First-principles data

Within r2SCAN+rVV10, C10H24N2NiO6 (C2) (at 1 GPa) (remark: doubtful: two programs disagree under rVV10) is found to have a lattice parameter b of 6.090 Å and a relative change in volume ΔV/V0 of -6.794 %. As measured, C10H24N2NiO6 (C2) has a = 9.85, b = 6.428, c = 13.097 Å (single crystal, 150 K, single-crystal X-ray diffraction, on the paper's own axes). Within DFT (r2SCAN), Hf2RhPd3 (P4mm) is found to have a spectral reflectance at 589 nm of 38.91 %, a n(589 nm) of 2.821, an extinction coefficient at 589 nm of 1.968, a n(193 nm) of 1.520 and an extinction coefficient at 193 nm of 2.484. Within DFT (PBEsol), MnFe2PdNi2 (Pmmm) (at 4.5 GPa) is found to have a density of electronic states g(E) within roughly 0.4 eV on either side of the Fermi level of 0.967 states/eV per atom and a maximum local spin moment of 2.805 Bohr magnetons. Within vdW-DF-cx, Cu2CoHfSe4 (I-42m) (remark: doubtful: it includes the strain energy of another functional's geometry) is found to have an E_form of -0.35 eV atom⁻¹. PdPt2Si4 (R-3m) (-1.6% biaxial strain in the (0001) plane) was studied in DFT (r2SCAN), where its unit-cell parameter a equals 3.794 Å, its unit cell dimension c equals 26.24 Å, its theoretical density equals 9.271 g/cm³, its mean distance to the closest neighbouring atom equals 2.465 Å, its minimum distance from Si to its nearest neighbors equals 2.390 Å and its longest Si–neighbour distance in the first coordination sphere equals 2.652 Å. Within DFT-LDA, AlGaWO6 (P-31c) (remark: doubtful) is found to have a me* of 1.69 m_0. HfRuGe (Pnma) was studied in r2SCAN+SOC (remark: doubtful: it includes the strain energy of another functional's geometry), where its total energy with respect to the P-62m structure equals 42.50 meV/atom. SrCu2O2 (I41/amd) (+1.5% (110) biaxial strain, out-of-plane dimension fixed) was studied in GLLB-SC, where its calculated Eg (direct) equals 3.270 eV. Experimentally, unstrained SrCu2O2 (tetragonal, I41/amd) has a band gap of 3.3 eV (direct). Hf2Zr2NbS10 (P3m1) (+1% equibiaxial strain in (0001)) was studied in DFT-LDA, where its calculated energy band gap equals 0.00 eV. Within DFT (PBEsol), Na2LaInSe4 (P2/m) (fixed Na2LaBiSe4 cell) is found to have a K0 of 31 GPa. Within DFT (r2SCAN), rock-salt NbC (Fm-3m) (+3.38% shear strain between [110] and [001]) (remark: doubtful: the differences between the cells may be largely numerical noise or rounding) is found to have a density of electronic states g(E) within roughly 0.2 eV on either side of the Fermi level of 0.353 states/eV per atom and a mean Fermi speed of 8.313 10⁵ m/s. Within hybrid DFT (HSE06), K2VBr6 (Fm-3m) (FM) is found to have a net magnetization of 0.11 μB/atom. Within DFT (PBEsol), wurtzite HgTe is found to have a K0 of 42 GPa. In experiments on HgTe (zincblende, F-43m), the bulk modulus is 42.3 GPa. FePt2Zn (P4/mmm) was studied in DFT (r2SCAN), where its average volume per atom equals 14.1 Å^3/atom. Mg4Sb2S (I4/mmm) was studied in hybrid DFT (HSE06), where its calculated Eg (direct) equals 0.945 eV and its hole conductivity effective mass (directional harmonic mean) equals 0.294 m_0. Cs2SCl4Br2 (I4/mmm) was studied in hybrid DFT (HSE06), where its calculated energy band gap equals 2.74 eV. ReNiSn (P-42m) was studied in DFT (r2SCAN), where its theoretical density equals 12.10 g/cm³, its mean distance to the closest neighbouring atom equals 2.514 Å, its unit-cell parameter a equals 5.831 Å and its unit cell dimension c equals 5.872 Å. Within HISS, LaYMn4Si4 (Cmmm) is found to have a density of electronic states g(E) within roughly 0.2 eV on either side of the Fermi level of 0.267 states/eV per atom, a spin polarization ratio near the Fermi energy of -39.37 % and a maximum local spin moment of 4.272 Bohr magnetons. Cs2AgAuS2 (P-6m2) (0% unlike-species pairs, P-6m2 ordering) was studied in optB88-vdW, where its calculated energy band gap equals 0.00 eV. Mg5Pd4Pt (P4/mmm) was studied in DFT-LDA (remark: doubtful), where its density of electronic states g(E) within roughly 0.2 eV on either side of the Fermi level equals 0.282 states/eV per atom. Within DFT (r2SCAN), SrY3Mg4 (P4/mmm) (fixed SrCa3Mg4 cell) is found to have a K0 of 26 GPa. Within DFT (r2SCAN), Sc2AlNbO7 (C2/m) (C2/m order with 100% unlike pairs) is found to have an average volume per atom of 13.1 Å^3/atom. Within vdW-DF, chalcopyrite ZnGeAs2 (ε = +2.4% along [100], all other strain components zero) is found to have a calculated energy band gap of 0.00 eV. In the lab, unstrained ZnGeAs2 (chalcopyrite, I-42d) shows a band gap of 1.15 eV (300 K). Li5HCl4 (I4/mmm) (+2% [110] uniaxial strain) was studied in DFT (r2SCAN), where its strain-induced change in total energy equals 0.814 meV/atom and its uniaxial stress (tension positive) equals 0.941 GPa. Hf4Ga2GeC (P-3m1) was studied in DFT (PBEsol), where its average volume per atom equals 17.4 Å^3/atom. Within DFT-LDA, HfFeIr2 (P4/mmm) is found to have a net magnetization of 0.38 μB/atom. Within DFT (r2SCAN), Co2NiSn (P4/mmm) is found to have a density of electronic states g(E) within roughly 0.2 eV on either side of the Fermi level of 0.826 states/eV per atom, a mean Fermi speed of 3.185 10⁵ m/s, a spin polarization ratio near the Fermi energy of -44.12 % and a maximum local spin moment of 1.718 Bohr magnetons. Bi2TeO6 (Cmce) (at 6 GPa) was studied in DFT (r2SCAN), where its calculated Eg (direct) equals 2.189 eV. Cd5MnPt6 (Immm) was studied in DFT (PBEsol), where its density of electronic states g(E) within roughly 0.4 eV on either side of the Fermi level equals 0.298 states/eV per atom, its spin polarization ratio near the Fermi energy equals -0.74 %, its VRH shear modulus G equals 59.05 GPa, its aggregate Young's modulus Y (VRH) equals 158.9 GPa, its maximum local spin moment equals 3.933 Bohr magnetons and its Poisson's ratio (Voigt–Reuss–Hill average) equals 0.346. Within DFT (PBEsol), Co2PtNi (P4/mmm) (-1.6% equibiaxial strain in (001)) is found to have an average volume per atom of 11.5 Å^3/atom. Within optB88-vdW, TlNO2 (P3121) (+1.2% equibiaxial strain in (0001)) is found to have a me* of 1.17 m_0. Within PET-OMAD-S (machine-learned potential), Ga7P2As4Sb (R3m) is found to have a lowest zone-center optical phonon frequency (negative if imaginary) of 31.38 cm⁻¹.